First-principles data

Task: estimate the DFT-LDA result for SiGe3N4O2 in P1.
Answer: calculated density 4.252 g/cm³, mean nearest-neighbor separation 1.721 Å, lattice parameter along the a axis 5.020 Å, b-axis lattice constant 5.387 Å, unit cell dimension c 5.392 Å and average nearest-neighbor distance around Si (CN = 4) 1.696 Å

Q: What does PBE+D3(BJ) give for a 2D sheet of rhombohedral WS2 (4 layers thick)?
A: The directional harmonic mean hole mass ⟨1/mh*⟩⁻¹ is 0.643 m_e.

Q: What does DFT (PBEsol) give for Sn at the Ga position in GaAlBi2 intermetallic in P-4m2 (1 in every 8 substituted) (remark: doubtful)?
A: The substitution energy is 0.23 eV.

Task: estimate the DFT (PBEsol) result for the (010) surface of scandium aluminum nitride (Sc2AlN3) in C2/c (13.9-Å-thick slab).
Answer: CBM depth below vacuum 3.56 eV

In experiments on bulk TiSi (Pnma), the band gap is 0 eV (metallic, no gap).
Q: What does r2SCAN+rVV10 give for the (010) surface of TiSi in Cmmm (10.3 Å film)?
A: The calculated E_gap is 0.00 eV.

Q: What does DFT-LDA give for a neutral vacancy on the O sublattice (1-fold site) in H4CdZnO4 in P2/m (30-site supercell, all Δμ = 0 relative to the elemental phases) (remark: doubtful: it includes the strain energy of another functional's geometry)?
A: The E_form is 3.64 eV.

As measured, LuAlO3 (perovskite, Pnma) has a density of 8.34 g/cm³ (single crystal).
Q: What does DFT-LDA give for lutetium aluminum oxide (LuAlO3) in R32?
A: The lattice parameter along the a axis is 5.215 Å, the unit cell dimension c is 13.64 Å, the calculated density is 7.750 g/cm³, the mean nearest-neighbor separation is 1.978 Å and the average nearest-neighbor distance around Lu (CN = 6) is 2.196 Å.

Task: estimate the r2SCAN+D3(BJ) result for a 2D sheet of Pt2SSe3 in P2/m (layer count 1).
Answer: mean nearest-neighbor separation 2.455 Å, geometric thickness (center to center of the outermost atoms) 2.822 Å, lattice parameter along the a axis 3.644 Å and b-axis lattice constant 12.62 Å

Experiment gives CdGeP2 (I-42d) a = 5.74 Å and a density of 4.48 g/cm³ (chalcopyrite).
Q: What does DFT (PBEsol) give for CdGeP2 chalcopyrite?
A: The lattice parameter along the a axis is 5.716 Å, the unit cell dimension c is 10.84 Å, the calculated density is 4.632 g/cm³, the mean nearest-neighbor separation is 2.387 Å and the average nearest-neighbor distance around Cd (CN = 4) is 2.539 Å.

Q: What does PET-OMAD-S (machine-learned potential) give for ScTaGa2Si2 in C2?
A: The bulk modulus B0 is 121 GPa.

Q: What does DFT-LDA give for CuAu-ordered Ga2AsP?
A: The bulk modulus B0 is 81 GPa.

Q: What does DFT (PBE) give for the (100) surface of Sc3In2N5 in C2/m (4.7 Å film)?
A: The WF is 4.97 eV.

Q: What does r2SCAN meta-GGA give for BiRuO3 in R3c?
A: The E_f is -1.08 eV/atom.

Task: estimate the r2SCAN meta-GGA result for NaCl-type ThS(110) (4.0-Å-thick slab) (remark: doubtful).
Answer: average DOS within approximately ±0.2 eV of the Fermi level 1.001 states/eV per atom

Q: What does PBEsol+D3 give for Al at the C position in SiCO4 in P21 (1 in every 4 substituted) (remark: doubtful: it includes the strain energy of another functional's geometry)?
A: The substitution energy is -3.40 eV.

In experiments on bulk InS (orthorhombic, Pnnm), the smallest direct gap is 2.58 eV (single crystal, 10 K, optical absorption).
Task: estimate the PBE0@PBE result for a 2D sheet of indium sulfide (InS) in P63/mmc (4 layers thick).
Answer: calculated lowest direct band-gap energy E_dir 2.431 eV

Task: estimate the DFT (PBE) result for Zr substituting for Ta in TiWTaC3 in I4mm (1 in 5).
Answer: average DOS within approximately ±0.4 eV of the Fermi level 0.345 states/eV per atom

Task: estimate the DFT (PBEsol) result for lead hafnium titanium oxide (Pb3Hf2TiO9) in P3m1.
Answer: E_f -2.57 eV/atom

Task: estimate the r2SCAN meta-GGA result for LiYSe2 in R-3m.
Answer: lattice parameter along the a axis 4.057 Å and unit cell dimension c 19.43 Å

Task: estimate the r2SCAN meta-GGA result for Hf at the Zr position in ZrAl3 intermetallic in C2/m (1 in every 8 substituted).
Answer: substitution energy 0.36 eV

Task: estimate the DFT (PBE) result for the (110) surface of iron cobalt nickel boride (Fe2CoNiB2) in Fmm2 (3.6-Å-thick slab).
Answer: WF 4.41 eV

In the lab, BAs (cubic, F-43m) shows a band gap of 2.1 eV (single crystal, (110) face, approximate, interior of cleaved surface, p-type, possible tip-induced band bending, scanning tunnelling spectroscopy).
Task: estimate the DFT-LDA result for cubic BAs(110) (15.3-Å-thick slab).
Answer: calculated E_gap 0.36 eV

Q: What does r2SCAN meta-GGA give for a neutral vacancy on the Sc sublattice in scandium aluminum oxide (ScAlO3) in R3c (40-site supercell, all Δμ = 0 relative to the elemental phases) (remark: doubtful: it includes the strain energy of another functional's geometry)?
A: The E_form is 13.67 eV.

Q: What does MACE-MPA-0 (machine-learned potential) give for a neutral Mg self-interstitial in B4 MgO (36-atom supercell, O-rich conditions)?
A: The E_form is 8.67 eV.